Simulation summary

[PBE+D3(BJ)] (0001)-oriented trigonal Te surface, 6.0 Å thick layer: electron affinity χ = 5.17 eV [observed: Te (P3121): electron affinity 4.6 eV]
[non-SCC DFTB (tight binding)] β-Si3N4 (P63/m), (0001) surface, 7.2 Å film: surface energy γ = 1.63 J m-2 [observed: Si3N4 (phase not stated): mean surface energy 1.8 J/m² (clean powder surface)]
[DFT (LDA)] magnesium zinc sulfide MgZn2S3, film with its surfaces parallel to the (010) planes, approximately 12 Å thick, {110} in cubic notation, with tellurium replacing the outermost sulfur: electron affinity χ = 3.61 eV
[MS2] GaAs, (110) film, about 8 Å thick: IP = 5.19 eV
[DFT (r2SCAN)] V-Sn compound VSn2 (Fddd): a-axis lattice constant = 5.502 Å, unit-cell parameter b = 9.426 Å, lattice parameter c = 18.62 Å [observed: a = 5.485, b = 9.488, c = 18.667 Å (diffraction, on the paper's own axes)]
[DFT (LDA)] GeSi15 (P3m1), P_{Si} (site 1 of 15), sublattice concentration 1/45 (remark: doubtful): total spin moment per cell = 0.006 μB, maximum local spin moment = 0.000 μB
[HSE06@PBE] B3 AlP, As_{P}, sublattice concentration 1/16: calculated width of the largest electronic gap close to EF = 2.242 eV, calculated energy of the lowest unoccupied state relative to the highest occupied state = 2.242 eV [observed: undoped AlP (F-43m): band gap 2.45 eV (300 K)]
[DFT (r2SCAN)] HfSiC2 (R3m): V/N = 13.1 Å^3/atom
[PET-OMat-S (machine-learned potential)] (110)-oriented rock-salt CsCl surface (Fm-3m), 12.2 Å thick layer: surface energy γ = 0.18 J m-2
[r2SCAN+SOC] tungsten molybdenum silicide WMoSi4 (Cmmm), (010) face, 11.7 Å thick layer (remark: doubtful: it includes the strain energy of another functional's geometry): surface energy γ = 2.61 J m-2
[r2SCAN+D3(BJ)] WMoS3Se (P3m1), Re_{Mo}, sublattice concentration 1/4: substitution energy E_sub = 1.96 eV
[DFT (PBE)] WSe2, sheet: IP = 5.08 eV
[revPBE+D3(BJ)] (11-20)-oriented Li2Ag2Cl3Br surface (R3m), 5.7 Å thick layer (remark: doubtful: it includes the strain energy of another functional's geometry): surface energy γ = 0.68 J m-2
[DFT (PBEsol)] (001)-oriented B20 CoSi surface (P2_13), 11.0 Å thick layer: surface energy γ = 2.26 J m-2
[DFT (PBE)] GdFe2Sb2 (I4/mmm), (101) surface, 3.8 Å film: magnetic moment = 2.44 μB/atom
[PW91] (010)-oriented SnSiO4 surface (Cmmm), 9.7 Å thick layer: calculated smallest direct gap = 1.278 eV
[PBEsol+D3] antimonselite (Sb2Se3), two-dimensional crystal, 2-layer slab: calculated band-gap energy = 0.73 eV [observed: bulk Sb2Se3 (orthorhombic, Pnma): band gap 1.2 eV (0 K, approximate)]
[DFT (PBEsol)] lanthanum scandium aluminum oxide La2ScAlO6 (R-3), (11-20) face, 8.3 Å thick layer: electron affinity χ = 2.32 eV
[DFT (PBEsol)] SnO2 (P3221), (0001) surface, 10.4 Å film: surface energy γ = 0.60 J m-2
[DFT (PBE)] γ-TiAl: enthalpy of formation = -0.41 eV/atom [observed: formation enthalpy -72.7 kJ/mol]
[r2SCAN+D4] indium phosphide InP, neutral V_{In}, 32-atom supercell (remark: doubtful: the moment doesn't fit the electron count, so bands are partly filled on this k-mesh): total spin moment per cell = 1.889 μB, maximum local spin moment = 0.236 μB
[PBE+D3(BJ)] BiSbSe2Te (R-3m), sheet, 1 layer: IP = 5.56 eV
[vdW-DF-cx] SiGe (P1): calculated energy of the lowest unoccupied state relative to the highest occupied state = 0.000 eV
[PET-OMat-S (machine-learned potential)] m-ZrO2: V/N = 12.0 Å^3/atom [observed: volume 11.74 Å³/atom (diffraction)]